We ran PET-MAD-S 1.6+D3(BJ) (machine-learned potential) on Cd5HgS6 (space group Cm) and found that its atomic volume is 25.1 A^3/atom.

We ran PET-MAD-S 1.6+D3(BJ) (machine-learned potential) on In2GaSbAs2 (space group P3m1) and found that its atomic volume is 28.1 A^3/atom.

When In3AlGa2N6 (space group P31m) is calculated with PET-OMat-S (machine-learned potential), the atomic volume is 13.7 A^3/atom.

In experiments on Si (Fd-3m), the volume is 20.02 Å³/atom (300 K, diffraction). We ran revPBE on Si-I and found that its atomic volume is 20.6 A^3/atom.

We ran DFT-PBEsol on CoNiSi4 (space group P4/mmm) and found that its atomic volume is 12.6 A^3/atom.

We ran DFT-PBEsol on In2Ga2AsSc3N8 (space group Pm) and found that its atomic volume is 13.6 A^3/atom.

Experimentally, ScAlO3 (Pnma) has a volume of 9.30 Å³/atom (283 K, diffraction). We ran DFT-PBE on ScAlO3 (space group R3c) and found that its atomic volume is 10.0 A^3/atom.

When Sc3AlO6 (space group R3) is calculated with DFT-PBEsol, the atomic volume is 10.7 A^3/atom.